Simulation summary

HSEsol+SOC gives Ba₃N (barium nitride) (space group Cmme) a volume of 41.9 Å³ per atom.
PET-OMAD-S+D3(BJ) (machine-learned potential) predicts that SrCaMgPAs (space group Cmc2₁) ((100)-plane biaxial strain: +3.6%) has a volume of 25.1 Å³ per atom.
PET-MAD-S 1.6 (machine-learned potential) predicts that SrCaSnP2 (space group Cmc21) has a volume of 26.9 Å³ per atom.
r²SCAN gives PX-phase lead titanate ([001] axis strained uniaxially by -3.6%) a volume of 14.7 Å³ per atom. As measured, unstrained PbTiO3 (I4/m) has a volume of 14.65 Å³/atom (293 K, diffraction).
vdW-DF-C09 gives MgPb₂Sn₂Te₅ (magnesium lead tin telluride) (space group R3m) a volume of 31.8 Å³ per atom.
GGA-PBEsol predicts that wolframite-type gallium tantalate has a volume of 10.6 Å³ per atom.
r2SCAN+rVV10 gives SnCd₄SSe₄ (space group R3m) a volume of 23.0 Å³ per atom.
BEEF-vdW predicts that RhPdNi2Si2 (space group P4mm) has a volume of 12.7 Å³ per atom.
BEEF-vdW predicts that Mn₃Fe₃Co₂Pd₂ intermetallic (space group P4mm) has a volume of 13.1 Å³ per atom.
MS-PBEl gives TaPd intermetallic (space group P4/nmm) ([100] axis strained uniaxially by +2%) a volume of 16.3 Å³ per atom.
r2SCAN+rVV10 gives WSn₂S₆ (tungsten tin sulfide) (space group C2/m) ([010] axis strained uniaxially by -1%) a volume of 22.2 Å³ per atom.
MS2 gives La₂Pt₄InSn₃ intermetallic (space group P4̄m2) a volume of 22.2 Å³ per atom.
r2SCAN+rVV10 gives MgCd₃SSe₃ (space group P3m1) ((0001)-plane biaxial strain: -3%) a volume of 26.1 Å³ per atom.
HSE gives MnFeHfSi₂ (manganese iron hafnium silicide) (space group I4̄m2) (remark: doubtful: it relaxed to a cell whose proportions differ from the given one's by over 8%) a volume of 14.8 Å³ per atom.
DFT-LDA predicts that AlAuB₄ (aluminum gold boride) (space group P6/mmm) has a volume of 9.2 Å³ per atom.
r²SCAN gives Mg₈SSe₇ (space group P3m1) a volume of 25.7 Å³ per atom.
r²SCAN gives BaPbTiNbO₆ (space group I4/mmm) (at 4.5 GPa) a volume of 12.8 Å³ per atom.
GGA-PBEsol gives TlNbO₄ (thallium niobium oxide) (space group P2/c) a volume of 12.8 Å³ per atom.
r²SCAN gives Al₃Te₂Se₂ (space group C2/m) ((100)-plane biaxial strain: +1.5%) a volume of 24.2 Å³ per atom.
r²SCAN gives Zn₃STe₂ (space group P3m1) a volume of 25.5 Å³ per atom.
GGA-PBEsol predicts that SrAg3 (space group Pnma) has a volume of 22.6 Å³ per atom.
HSE gives Cs2Rb2HgSb2 (space group R-3m) a volume of 53.6 Å³ per atom.
r²SCAN gives Sn₃Hg₃Se₅Te (space group P4mm) a volume of 26.4 Å³ per atom.
GGA-PBEsol predicts that BaIn4P2 (space group C2/m) has a volume of 25.7 Å³ per atom.
rVV10+SOC predicts that TiSi2-type titanium digermanide has a volume of 16.6 Å³ per atom. Experimentally, it has a volume of 15.97 Å³/atom (diffraction).
GGA-PBEsol predicts that UNi2Ge2 (space group I4/mmm) (+3% biaxial strain in the (100) plane) has a volume of 15.8 Å³ per atom. As measured, unstrained UNi2Ge2 (I4/mmm) has a volume of 15.96 Å³/atom (diffraction).
GGA-PBEsol predicts that In₂CuMnS₄ (indium copper manganese sulfide) (space group Fmm2) has a volume of 21.9 Å³ per atom.
PET-OMat-S (machine-learned potential) gives Nb₄Ni₃Rh intermetallic (space group Pmmm) a volume of 14.8 Å³ per atom.
r²SCAN predicts that RhCu₇ intermetallic (space group P6̄m2) (at 5 GPa) has a volume of 12.6 Å³ per atom.
DFT-LDA gives InAlP₂ (indium aluminum phosphide) (space group P3m1) a volume of 22.4 Å³ per atom.
r²SCAN predicts that Pt₅Cu₇ intermetallic (space group Cmmm) has a volume of 13.3 Å³ per atom.
HSE gives Sr₂SbI (space group R3̄m) a volume of 40.4 Å³ per atom.